HfOs2 (I41/amd) by r²SCAN+rVV10 => net spin moment 0.00 μB/atom
YPO4 (P21/c) by HSE06 hybrid DFT => computed bandgap energy 7.66 eV [measured: YPO4 (I41/amd): optical gap 8.55 eV (powder, 7 K, exciton peak in VUV luminescence excitation spectrum)]
Sr2RuNbO6 (P21/c), wavelength: 633, thickness: 10 by r2SCAN meta-GGA => a* 12, b* value 4, C*ab 13, solar-weighted absorptance of a planar surface 75 %, luminous transmittance in daylight (10 nm film) 57 %, width of the spectral range with hyperbolic behavior 0.00 eV
Dy5Se7 (C2/m) by r2SCAN meta-GGA => modulus of rigidity (G) 35 GPa, elastic modulus (E) 91 GPa
Nb5Sr4O15 (C2/m) by r2SCAN meta-GGA => enthalpy of formation -3.12 eV/atom
La2O4 (P21/m), spin-paired calculation by r²SCAN0 => computed lowest direct bandgap 6.19 eV, density 5.92 g/cm3
Ti8N5 (P-4m2) by r²SCAN+DMFT at 600 K with no U on the anions => conductivity spectral weight from 0 to 0.5 eV in DMFT, normalised to its band-theory value 96 %, daylight transmittance at a film thickness of 10 nm from dynamical mean-field theory 27.5 %, fraction of incident solar energy absorbed by the flat metal surface in DMFT 41 %, α_DMFT(λ = 633 nm) 65.3 per μm, DMFT-calculated reflectivity R at λ = 633 nm 56 %, computed paramagnetic-state gap in the dynamical mean-field theory calculation of optical properties 0.0 eV
Pt3NiSi4 (P21/m) by r2SCAN meta-GGA => enthalpy of formation -0.63 eV/atom
Ca(BrO3)2·H2O (P21/c) by r2SCAN meta-GGA => net spin moment 0.00 μB/atom
TaGeSi (P3212) by r²SCAN with the coupling to phonons => r2SCAN Sommerfeld coefficient 5.39 mJ/(mol K²)
Al3Ba3N5 (P-1) by r2SCAN meta-GGA => atomic volume 16.2 Å^3/atom
Ba3Ga3N5 (C2/c) by r2SCAN meta-GGA => modulus of rigidity (G) 31 GPa, elastic modulus (E) 83 GPa
Cr2PdO6 (P42/mnm) by r²SCAN+U, with independent particles => 248 nm k value of the film 1.88, refractive index n of the film at 248 nm 2.55
Li2Ti6O13 (C2/m) by r2SCAN meta-GGA => lattice thermal conductivity along the a axis at 300 K from the Boltzmann transport equation with r2SCAN 3.33 W/m·K, b-axis lattice thermal conductivity at 300 K from the Boltzmann transport equation with r2SCAN 6.32 W/m·K, κL along c at 300 K (r2SCAN-BTE) 5.61 W/m·K, phonon mean free path at 50% cumulative lattice thermal conductivity at 300 K (BTE, r2SCAN) 26.0 nm, r2SCAN-BTE orientationally averaged lattice thermal conductivity at 300 K in the isotopically pure limit 5.14 W/m·K, four-phonon scattering fraction for heat-carrying modes at 300 K from the Boltzmann transport equation with r2SCAN 14.0 %
Lu6FeBi2 (P-62m) by r²SCAN+rVV10 => computed bandgap energy 0.00 eV
Ir2ScB2 (I4/mmm) by r2SCAN meta-GGA => computed bandgap energy 0.00 eV